1. hexagonal Laves phase TaCr₂: PBEsol electronic DOS in a window of about ±0.4 eV centered on the Fermi energy 1.003 states/eV per atom
2. Sr4Zn in I4/mmm, +2.4% biaxial strain in the (100) plane, other dimensions held: r2SCAN ⟨dNN⟩ 3.684 Å, minimum distance from Zn to its nearest neighbors 3.444 Å, distance from zinc to the furthest atom in its first coordination sphere 3.444 Å
3. TiNbGe₂Si₂ in C2: r2SCAN electronic DOS in a window of about ±0.2 eV centered on the Fermi energy 0.276 states/eV per atom
4. LiGeBiS₃ in P3m1: AM05 theoretical electronic band gap 1.1 eV
5. InCu₅ in P-3m1: r2SCAN electronic DOS in a window of about ±0.2 eV centered on the Fermi energy 0.268 states/eV per atom
6. BaSnF6 in Fm-3m: PBEsol CBM effective mass 0.73 m_e
7. MnPtS₂ in R-3m, moments aligned ferromagnetically: r2SCAN magnetic moment 0.5 μB per atom
8. lead hafnium oxide in Ima2: r2SCAN theoretical electronic band gap 2.2 eV [lab value: PbHfO3 (perovskite, Pbam): band gap 3.4 eV (optical measurement)]
9. CuZnO₂ in P3m1, -1% uniaxial strain parallel to [1-100]: r2SCAN mean lateral strain ε_lat 0.396 %
10. BaNiBr₆ in R-3m: LDA (remark: without LO-TO splitting) highest phonon wavenumber at q = 0 (without LO–TO splitting) 268 cm⁻¹
11. ZrSe2O6 in P-3m1, -3% biaxial strain in the (0001) plane: HSE06+D3 (remark: doubtful: it relaxed to a cell whose proportions differ from the given one's by over 8%) theoretical smallest valence-to-conduction band gap at the same k-point 5.623 eV, E_strain 17.54 meV atom⁻¹, average in-plane stress (tensile positive) -5.299 GPa
12. Ni₂Mn in P-3m1: LDA (remark: not the ground state) lowest zone-centre optic mode frequency (negative when imaginary) 97.68 cm⁻¹